orthorhombic Mg2ZnO3 (space group Cmc21, #36) by r2SCAN → formation energy -2.5 eV/atom
Na6ZnS4 (space group P63mc) by r2SCAN → electronic permittivity by r2SCAN 3.62
double perovskite Ba2MnWO6 (space group Fm-3m), neutral O vacancy, O-rich by r²SCAN+U → formation energy 5.8 eV
tetragonal NiPt8(301) (space group I4/mmm, #139) by r2SCAN → work function 5.5 eV
Hf4BN2 (space group C2/m) by r2SCAN → shear modulus 124 GPa, Young's modulus 305 GPa
hexagonal FeGa2Al6 (space group P-62m, #189) by r²SCAN, harmonic → lowest optical phonon at Γ (negative if imaginary) by r2SCAN 92 cm⁻¹, highest phonon at Γ without the LO shift by r2SCAN 332 cm⁻¹, lowest phonon among the waves that double the cell (negative if imaginary) by r2SCAN 56 cm⁻¹, most imaginary phonon (negative, or 0 if there is none) by r2SCAN 0 cm⁻¹, top of the phonon spectrum by r2SCAN 346 cm⁻¹, mean phonon frequency by r2SCAN 213 cm⁻¹
trigonal K3GaV2O8 (space group P-3m1, #164) by r²SCAN+rVV10 → bulk modulus 67 GPa
tetragonal HfTaSe(001) (space group P4/nmm, #129) by RPBE → adsorption energy of O by RPBE 2.116 eV
cubic Ni20Ga3B6 (space group Fm-3m, #225) by r2SCAN → bulk modulus 238 GPa
orthorhombic Y2NiAlGe5 (space group Amm2, #38) by r2SCAN → formation energy -0.6 eV/atom
MgAl2SiN4 (space group Pc) by r2SCAN → shear modulus 121 GPa, Young's modulus 301 GPa
orthorhombic LaNd2Co(010) (space group Pnma, #62) by r2SCAN → work function 2.7 eV
triclinic In11Sb3O24 (space group P1, #1) by HSE06 → theoretical least direct gap 2.67 eV, theoretical band gap with spin-orbit coupling 2.65 eV
α′-FeCo(110) by RPBE → adsorption energy of O by RPBE -0.427 eV
hexagonal Sc5As4Te (space group P63/mmc, #194) by r²SCAN+rVV10 → density 5.10 g/cm³, energy above competing phases 4 meV/atom, cohesive energy 5.18 eV/atom, states at Fermi level 0.26 per eV per atom
orthorhombic Ho6Cu2In (space group Immm, #71) by r2SCAN → shear modulus 27 GPa, Young's modulus 71 GPa
triclinic iron(II) molybdate (FeMoO4) (space group P-1, #2) by r²SCAN+rVV10 → density 4.56 g/cm³, energy above competing phases 57 meV/atom, cohesive energy 5.63 eV/atom; vs lab value: FeMoO4 (β (MnMoO4 type, monoclinic), C2/m): density 4.368 g/cm³ (X-ray density)
Lu2Re3Si5 (space group P4/mnc) by r2SCAN → mean surface energy of the equilibrium shape 1.85 J/m², share of the equilibrium shape on its main form of face 45 %, flatness of the equilibrium shape 1.309, elongation of the equilibrium shape 1, sphericity of the equilibrium shape 0.94, formation energy of a 5 nm particle -0.350 eV per atom
AgGaTeS (space group Cc), Zn on Ga's site by the study of a defect (r²SCAN+rVV10, against HSE06's band edges) → defect's formation energy in mid-gap, under the growth that favours it 0.54 eV
monoclinic ferric arsenate by r²SCAN+rVV10 → volume 12 Å³/atom; vs lab value: volume 12.36 Å³/atom (diffraction)
Zn15PbSi16As16P16 (space group C2) by r²SCANh → volume 20 Å³/atom
tetragonal CuHg2AlTe4 (space group I-4, #82) by r2SCAN → volume 31 Å³/atom
double perovskite Sr2CdTeO6 by r²SCAN+U, scaled to measurement → energy of Mn²⁺'s emission from r2SCAN+U 2.21 eV
hexagonal Pt2InSb (space group P-6m2, #187) by r²SCAN+rVV10 → volume 20 Å³/atom
rhombohedral Ti4CN3 (space group R-3m, #166) by r²SCAN+rVV10 → shear modulus 210 GPa, Young's modulus 508 GPa
trigonal In2Ga4O9 (space group P-3c1, #165) by HSE06 → theoretical band gap 3.7 eV
tetragonal LiSr8(301) (space group I4/mmm, #139) by r2SCAN → surface energy 0.4 J/m2
cubic YZr3N4(100) (space group Pm-3m, #221) by RPBE → adsorption energy of H by RPBE -0.318 eV
cubic YRuGa3 (space group Pm-3m, #221) by r²SCAN+rVV10 → density 7.71 g/cm³, energy above competing phases 13 meV/atom, cohesive energy 4.67 eV/atom, states at Fermi level 0.33 per eV per atom
monoclinic Sc5GeSe5 (space group C2/m, #12) by r2SCAN → net magnetic moment 0.0 μB/atom
orthorhombic CsAgSe4 (space group P212121, #19), neutral Se vacancy defect, selenium-rich environment by r²SCAN+rVV10 → formation energy 0.8 eV
monoclinic GeSiSe3(001) (space group C2/m, #12) by DD-RSH-CAM, as a correction to r²SCAN+rVV10 → electron affinity by DD-RSH-CAM 3.96 eV, ionisation energy by DD-RSH-CAM at the most stable face 5.55 eV